r2SCAN+rVV10 predicts that ThZrCl8 [C2, No. 5] has an atomic volume of 26.9 Å^3/atom.

DFT (r2SCAN) gives Rb2BaCrSe4 [Fmm2] an atomic volume of 33.5 Å^3/atom.

r2SCAN+U predicts that Tl3Fe5O10 [R3, No. 146] has an atomic volume of 12.8 Å^3/atom.

DFT (r2SCAN) predicts that KAuF4 [Cc] has an atomic volume of 20.6 Å^3/atom. In experiments on KAuF4 (I4/mcm), the volume is 17.01 Å³/atom (diffraction).

DFT (r2SCAN) predicts that B2 ScIr has an atomic volume of 16.6 Å^3/atom. Measurements on it find a volume of 16.48 Å³/atom (diffraction).

DFT (r2SCAN) predicts that CeCo4P2 [Cmmm] has an atomic volume of 13.7 Å^3/atom.

DFT (r2SCAN) gives RbYS2 [R-3m, No. 166] an atomic volume of 27.4 Å^3/atom. Experiment gives it a volume of 26.95 Å³/atom (302 K, diffraction).

DFT (r2SCAN) gives ScOs2Si2 [Pbcm, No. 57] an atomic volume of 14.8 Å^3/atom.